Computed values

hexagonal Ga₂Rh₃Sr (space group #191) by rev-vdW-DF2 => mean atomic volume 18 Å3/atom
trigonal As₃In₆NP₂ (space group #156), biaxially strained by -2% in the (0001) plane by GFN1-xTB (tight binding) => mean atomic volume 25 Å3/atom
Mg5STe4 (space group I-4m2) by PET-OMAD-S (machine-learned potential) => mean atomic volume 31 Å3/atom
tetragonal ordered TiTaSe₀.₇₅S₀.₂₅ (space group #107) by vdW-DF3-opt2 => mean atomic volume 18 Å3/atom
cubic IrNbTa₂ (space group #225) by HSE => mean atomic volume 17 Å3/atom
trigonal AsBaO₆Ru (space group #149) by GAM (remark: not the ground state) => mean atomic volume 15 Å3/atom
cubic ordered Mg₀.₂₅Zn₀.₇₅O (space group #215), under uniaxial strain of -3% in the [001] direction by r²SCAN => mean atomic volume 12 Å3/atom
orthorhombic CoCuTiW (space group #47) by GGA-PBEsol => mean atomic volume 13 Å3/atom
trigonal Ga₃Sb₂ (space group #164) by GGA-PBEsol => mean atomic volume 24 Å3/atom
monoclinic ordered Zr₀.₅Ti₀.₅Se₂ (space group #10), biaxially strained by +1.5% in the (100) plane by vdW-DF2 => mean atomic volume 27 Å3/atom [experiment: unstrained Zr0.5Ti0.5Se2 (P2/m): volume = 23.13 Å³/atom (diffraction)]
rhombohedral As₂BiSb (space group #160), under uniaxial strain of +1% in the [1-100] direction by optPBE-vdW => mean atomic volume 30 Å3/atom
Cd2AlIn3O8 (space group R-3m) by HSE => mean atomic volume 13 Å3/atom
orthorhombic BaO₄Ra₃ (space group #65) by optPBE-vdW => mean atomic volume 23 Å3/atom
cubic BiIn₄Sb₃ (space group #215), under uniaxial strain of +1.6% in the [001] direction by GGA-PBEsol => mean atomic volume 36 Å3/atom
SrLa2SnO6 (space group R-3), -4.5% uniaxial strain along [11-20] by WC => mean atomic volume 15 Å3/atom
monoclinic ordered CsAgCdTe₁.₅Se₀.₅ (space group #5) by r2SCAN+D3(BJ)-ATM => mean atomic volume 32 Å3/atom